DFT results

HSE06 gives MgHfAg4 (Cmmm) a min. optical phonon freq. at Γ (imag. as negative) of 32.96 cm⁻¹.
rSCAN predicts that In4PAs2Sb (I-4) (remark: doubtful: the gap is so narrow that the bands may be crossed or inverted) has a theoretical band-gap energy of 0.13 eV.
r2SCAN gives In2Ga3Sb3As2 (R3m) a formation energy of -0.26 eV atom⁻¹.
PBEsol predicts that NiB4 (R-3m) (+2% biaxial strain in the (0001) plane) (remark: without LO-TO splitting) has a top zone-centre optical mode of 945 cm⁻¹.
MACE-MPA-0 (machine-learned potential) gives Ca2PdO4 (Cmmm) a G_VRH of 48.55 GPa, an aggregate Young's modulus Y (VRH) of 124.3 GPa, a Poisson's ratio (Voigt–Reuss–Hill average) of 0.280, a longitudinal sound speed in the polycrystalline material of 6.202 km/s, a transverse sound velocity v_t of the polycrystalline aggregate of 3.427 km/s and a θ_D from elastic constants of 467.5 K.
rVV10 gives HgCN2 (P21/c) (+2.4% uniaxial strain along [001]) a min. optical phonon freq. at Γ (imag. as negative) of 32.66 cm⁻¹.
N12 gives CuBO2 (C2/m) a formation energy of -1.61 eV atom⁻¹.
r2SCAN gives KMgAgTe2 (I-4m2) a harmonic mean of the directional hole effective masses of 0.760 m_0.
vdW-DF2 predicts that Ca2PtP (Amm2) (remark: doubtful: it relaxed to a cell whose proportions differ from the given one's by over 8%) has a V/N of 24.2 Å^3/atom.
r2SCAN gives RbSbO2 (C2/c) a G_VRH of 15.45 GPa, an aggregate Young's modulus Y (VRH) of 39.15 GPa, a Poisson's ratio (Voigt–Reuss–Hill average) of 0.267, a longitudinal sound speed in the polycrystalline material of 3.208 km/s and a transverse sound velocity v_t of the polycrystalline aggregate of 1.810 km/s.
r2SCAN gives AlB2P3 (P3m1) (+1.5% uniaxial strain along [0001]) a min. optical phonon freq. at Γ (imag. as negative) of 127.4 cm⁻¹.
PET-OMat-S (machine-learned potential) predicts that Mg2AgAu4 (I4/mmm) has a V/N of 19.3 Å^3/atom.
SG4 gives LiLuPtSn (F-43m) (remark: doubtful) an average electron effective mass of 1.10 m_0.
WC gives FeB (Cmcm) a magnetic moment per atom of 0.73 μB/atom. When FeB (Pnma) is measured, the saturation moment per atom is 0.549 μB (powder, magnetometry).
TPSS gives ordered Mg0.5Zn0.5O (Pmmn) (-1.5% biaxial strain in the (100) plane) a theoretical band-gap energy of 2.54 eV. Experiment gives Mg0.5Zn0.5O (alloy) a band gap of 4.5 eV (film).
DD-r²SCANH gives NaBa2AgBr6 (R3) (at 2 GPa) a theoretical band-gap energy of 5.54 eV.
r²SCAN+D3(BJ) gives Cs6OSe2 (P-3m1) (on the lattice of Cs6OPo2) an ε_∞ (isotropic average) of 3.760 and a long-wavelength refractive index n_∞ averaged over polarisation directions of 1.939.
EAM (force field) predicts that Pt5Pd3 (R-3m) (remark: without LO-TO splitting) has a top zone-centre optical mode of 222 cm⁻¹.
PBEsol gives Nb2Ni4Al3Ge3 (I4/mmm) (at 10 GPa) a V/N of 12.6 Å^3/atom.
r2SCAN gives Mg2CdZnO4 (P4mm) (-4.5% biaxial strain in the (001) plane) a theoretical smallest valence-to-conduction band gap at the same k-point of 1.831 eV.
LDA predicts that Cs2Li4Br5Cl (I-42m) has a mixing enthalpy with respect to P-4m2 CsLi2Br3 and P-4m2 CsLi2Cl3 of -4.022 meV atom⁻¹.
PBEsol predicts that W4GaGeC2 (P-6m2) has an intrinsic resistivity at 300 K of 30.8 μΩ cm.
PET-OMat-S+D3(BJ) (machine-learned potential) gives ilmenite-type MgGeO3 (R-3) an average lattice thermal conductivity at 300 K of 15.25 W/m·K, a lattice thermal conductivity κ_⊥ (normal to c) at 300 K of 16.11 W/m·K, a lattice thermal conductivity κ_L along c at 300 K of 13.55 W/m·K and a direction-averaged lattice contribution to the thermal conductivity at 300 K with every element isotopically pure of 15.66 W/m·K.
r2SCAN gives CaAg3Zn2 (Cmmm) an intrinsic resistivity at 300 K of 10.8 μΩ cm.
rev-vdW-DF2 predicts that AlS (R-3m) (remark: without LO-TO splitting) has a top zone-centre optical mode of 490 cm⁻¹.
PET-OMAD-S (machine-learned potential) predicts that AuInS2 (I-42d) (on the lattice of AgInS2) has a min. optical phonon freq. at Γ (imag. as negative) of -40.06 cm⁻¹.
HSE06 gives Mo2BC (Amm2) an incompressibility of 354 GPa.
PBEsol predicts that Ag2CuIn (P4/mmm) has an elastic stiffness c13 of 96.00 GPa, an elastic stiffness c33 of 135.2 GPa, an elastic stiffness c44 of 45.32 GPa and a Poisson's ratio (Voigt–Reuss–Hill average) of 0.380.
PBEsol+DMFT gives MoPt2 (Immm) (-1.5% uniaxial strain along [100]) a long-time d-shell moment in the paramagnet (maximum over sites) of 0.112 μ_B, a highest instantaneous on-site magnetic moment of the d electrons of 1.782 μ_B and a quasiparticle mass renormalisation of 1.079.
PBEsol predicts that ordered Ba0.8Ca0.2Te (I4/mmm) has a theoretical smallest valence-to-conduction band gap at the same k-point of 1.401 eV.
PBEsol predicts that CsVBr6 (C2/m) (on the lattice of CsVCl6) has a min. optical phonon freq. at Γ (imag. as negative) of 20.77 cm⁻¹.
BEEF-vdW predicts that RbKAuSb (P21/m) (on the lattice of RbKAuAs) has a theoretical smallest valence-to-conduction band gap at the same k-point of 1.150 eV.